1. In3SnGe2Sb3 [#146]: PBEsol density of states within about 0.4 eV of the Fermi level 0.377 states/eV per atom, shear modulus (Hill average) 19.48 GPa, Young's modulus (Hill average) 51.09 GPa, highest zone-centre vibration of the computed cell 156.4 cm⁻¹, energy of mixing from InSnSb and InGeSb in the P3m1 structure 6.728 meV/atom, Poisson's ratio (Hill average) 0.312
2. hexagonal gallium mononitride, +1.2% strain applied along the [1-100] axis: GFN1-xTB (tight binding) volume 13.0 Å³ per atom [expt.: unstrained GaN (P63mc): volume = 11.52 Å³/atom (diffraction)]
3. WFeCoSi [#216]: PET-OMat-S (machine-learned potential) energy of formation -0.12 eV per atom
4. lutetium hafnate [#12]: PBEsol lowest optical phonon at the zone centre (negative if imaginary) 55.34 cm⁻¹, mean electronic relative permittivity 3.760, long-wavelength refractive index (mean over directions) 1.939
5. SrLaIr4 [#216]: r2SCAN-L energy of formation -0.59 eV per atom
6. CaScLi2Ga2 [#164], +4.5% isotropic strain within the (0001) plane: HSE06 calculated band gap 0.00 eV
7. Y2RuNiZn [#44], -1% isotropic strain within the (001) plane: r2SCAN lattice constant a 4.072 Å, lattice constant b 8.179 Å, lattice constant c 5.668 Å, density 7.089 g/cm³, mean distance to the nearest neighbour 2.646 Å, shortest distance from Zn to its first shell of neighbours 2.525 Å
8. BaBi2Te4 [#166]: HSE12 calculated band gap 1.16 eV
9. Ag2CdGeS2Te2 [#5]: SOGGA energy of formation -0.18 eV per atom
10. VAs4 [#15]: LDA energy of formation -0.15 eV per atom
11. RuLiO3 [#47], same cell size and shape as RuAgO3: LDA density of states within about 0.2 eV of the Fermi level 0.733 states/eV per atom
12. Hf3VC2N2 [P4mm]: PBEsol volume 11.2 Å³ per atom
13. Zn2Cd2SSe2Te [#8]: SevenNet-0 (machine-learned potential) bulk modulus 47 GPa
14. KNaZn2Sb2 [#164]: PET-OMAD-S+D3(BJ) (machine-learned potential) lowest optical phonon at the zone centre (negative if imaginary) 38.47 cm⁻¹, mean lattice thermal conductivity at 300 K 1.396 W/(m K), lattice thermal conductivity across the c axis at 300 K 1.864 W/(m K), lattice thermal conductivity along the c axis at 300 K 0.458 W/(m K), mean lattice thermal conductivity at 300 K with a single isotope of each element 1.403 W/(m K)
15. TaCoGe [#129], +0.75% strain applied along the [001] axis: PBEsol volume 13.9 Å³ per atom
16. Mg2Sn2GeO8 [#5]: mBEEF volume 11.7 Å³ per atom
17. Ge2Bi2O5 [P-3m1]: r2SCAN+rVV10 density of states within about 0.2 eV of the Fermi level 0.104 states/eV per atom
18. Mg2Cd5STe6 [R3m], +2.4% biaxial strain in the (0001) plane: HSE06 calculated band gap 1.33 eV
19. Ba2MgSeO6 [#225]: PET-OMAD-S (machine-learned potential) lowest optical phonon at the zone centre (negative if imaginary) 130.9 cm⁻¹, mean lattice thermal conductivity at 300 K 7.936 W/(m K), mean lattice thermal conductivity at 300 K with a single isotope of each element 8.030 W/(m K)
20. Ti3RhZn2 [P4mm]: HSE03 density of states within about 0.2 eV of the Fermi level 0.476 states/eV per atom
21. AgMg2GaSe4 [#121]: PET-OMAD-S (machine-learned potential) bulk modulus 51 GPa
22. BeZn2STe2 [#186]: PBEsol+D3(BJ) mean electron mass 0.17 electron masses
23. ScZrSi2P2 [#99]: r2SCAN density of states within about 0.2 eV of the Fermi level 0.456 states/eV per atom
24. MgBeZn2S4 [#156]: MS1 hole mass (harmonic mean over directions) 0.621 m_e
25. Ru3ZnGa2 [#123]: PBEsol volume 13.3 Å³ per atom
26. NbTaAl [Imma], on the lattice of NbWAl: OFR2 density of states within about 0.2 eV of the Fermi level 0.698 states/eV per atom
27. Sr4SnS5 [I4/mmm]: PBEsol lowest optical phonon at the zone centre (negative if imaginary) -93.26 cm⁻¹
28. LiSr2PO [#123]: PBEsol (remark: without LO-TO splitting) top optical phonon 397 cm⁻¹
29. chalcopyrite zinc silicon diphosphide, -1% strain applied along the [110] axis: vdW-DF2 volume 20.4 Å³ per atom
30. HfSn2S5Se [Cm], -4.5% uniaxial strain along [001]: PET-MAD-S 1.6+D3(BJ) (machine-learned potential) energy relative to the unstrained cell 6.101 meV/atom, uniaxial stress, positive in tension -2.040 GPa
31. LaPtGaN [#129]: PBEsol volume 17.3 Å³ per atom
32. Ga2Al2As3Sb [#42]: PBEsol hole mass (harmonic mean over directions) 0.140 m_e, shear modulus (Hill average) 37.70 GPa, Young's modulus (Hill average) 94.88 GPa, Poisson's ratio (Hill average) 0.258, Vickers hardness (empirical estimate) 5.693 GPa, longitudinal speed of sound in a polycrystal 4.995 km/s